Calculated properties

At the r2SCAN meta-GGA level, ramsdellite MnO2 (Pnma) (remark: not the ground state) shows a largest local magnetic moment (spin contribution) of 2.483 μB. Measurements on MnO2 (rutile, P42/mnm) find an ordered moment of 2.34 μB (for Mn, neutron scattering).

At the DFT-LDA level, a neutral phosphorus-site vacancy in trigonal Cs₃P₂Cl₉ (P3̄m1) (28-site supercell) shows a largest local magnetic moment (spin contribution) of 0.136 μB.

According to DFT (PBEsol), Si12CN15 (Pm) has a largest local magnetic moment (spin contribution) of 0.343 μB.

According to LAK, a neutral zinc-site vacancy in rhombohedral ordered Mg₀.₅Zn₀.₅O (R3̄m) (biaxial ε∥ = -1.6% in (0001) ({111} in cubic indices), 28 atoms/cell) has a largest local magnetic moment (spin contribution) of 0.148 μB.

At the DFT (PBEsol) level, a tetragonal Fe₂Co₂PtNi(110) slab (P4/mmm) (8.2 Å slab) shows a largest local magnetic moment (spin contribution) of 3.010 μB.

At the DFT (PBEsol) level, alpha′-CoFe shows a largest local magnetic moment (spin contribution) of 2.686 μB. When it is measured, the ordered moment is 2.9 μB (for Fe, ordered alloy, neutron diffraction and magnetometer).

According to PBEsol+U, orthorhombic MnZnF₂Cl₂ (Cmmm) has a largest local magnetic moment (spin contribution) of 4.574 μB.

According to LDA+U, a 2D slab of O1-CoO₂ (2L) has a largest local magnetic moment (spin contribution) of 1.060 μB.

At the HSE06 hybrid DFT level, monoclinic Na₂CuF₄ (P2₁/c) shows a largest local magnetic moment (spin contribution) of 0.810 μB.

At the DFT (PBEsol) level, a tetragonal SmOCl(100) slab (P4/nmm) (3.9 Å slab) (remark: doubtful: differences from other cells or methods may come from unequal k-meshes, smearings or other settings) shows a largest local magnetic moment (spin contribution) of 4.934 μB.

At the HSE06 hybrid DFT level, a monoclinic CrF₂(010) slab (P2₁/c) (9.3 Å slab) shows a largest local magnetic moment (spin contribution) of 3.765 μB.

According to vdW-DF-cx, a 2D slab of rhombohedral CrCl₃ (1L) has a largest local magnetic moment (spin contribution) of 2.945 μB.